DFT results

Compound, Symmetry, System, Functional, Calculated bandgap [eV], measured
Y2SiS, I4_1/amd, -, hybrid DFT (HSE06), 0.00, -
A-type Y2O3, P-3m1, -, evGW@r²SCAN, 6.61, "Y2O3 (cubic, Ia-3): band gap = 5.6 eV"
C49 titanium disilicide, -, (100)-plane biaxial strain: +2%, DFT (LDA), 0.00, "unstrained TiSi2 (C49, Cmcm): band gap = 0 eV (metallic, no gap)"
In2Al2AsN3, P3m1, -, DFT-PBEsol, 0.00, -
BaCu2Al, P6_3/mmc, -, hybrid DFT (HSE06), 0.00, -
BN (boron nitride), Fmm2, "+2% equibiaxial strain in (010), other strain components zero", hybrid DFT (HSE06), 4.49, "unstrained BN (hexagonal, P63/mmc): band gap = 5.95 eV"
Sc3InN4, Pmmn, -, hybrid DFT (HSE06), 1.62, -
Al2S2Se, Imm2, in the unit cell of Ga2S2Se, r²SCANh, 2.23, -
SiSb2S4, R-3m, -, r²SCAN+rVV10, 0.35, -
SrS2, I4/mcm, -, HSE12, 2.72, "SrS2 (C2/c): band gap = 2.47 eV (nanostructure, diffuse reflectance)"
CaRu2O6, P-31m, -, DFT (r2SCAN), 0.00, -
Mo2IrRh, P4/mmm, (001)-plane biaxial strain: +1.6%, hybrid DFT (HSE06), 0.00, -
VNi2Ag, P4/mmm, in the unit cell of VPd2Ag, HISS, 0.00, -
Y2AsN, P4/mmm, external pressure of 10 GPa, WC, 0.00, -
wurtzite ZnS, P63mc, -1% biaxial strain in the (10-10) plane, LAK, 3.33, "unstrained ZnS (2H, P63mc): band gap = 3.91 eV (2 K, gap at Gamma)"
LaZrBiO6, P312, on the lattice of LaZrSbO6, DD-RSH-CAM, 4.93, -